cubic FeV2O4: theory against experiment

Volume. Calculations give 10.41 Å³/atom with r2SCAN+rVV10, 10.62 Å³/atom with DFT (PBE), 11.25 Å³/atom with vdW-DF2, 10.87 Å³/atom with LAK, 10.88 Å³/atom with r2SCAN+U, 10.84 Å³/atom with PBE0, 10.41 Å³/atom with optB86b-vdW, 11.2 Å³/atom with PBE+U, 10.17 Å³/atom with DFT (PBEsol), 10.85 Å³/atom with BEEF-vdW, 10.5 Å³/atom with r2SCAN meta-GGA, 10.62 Å³/atom with revTPSS, 9.6 Å³/atom with DFT-LDA and 10.84 Å³/atom with HSE06 hybrid DFT. Measurements give 10.79 Å³/atom (diffraction).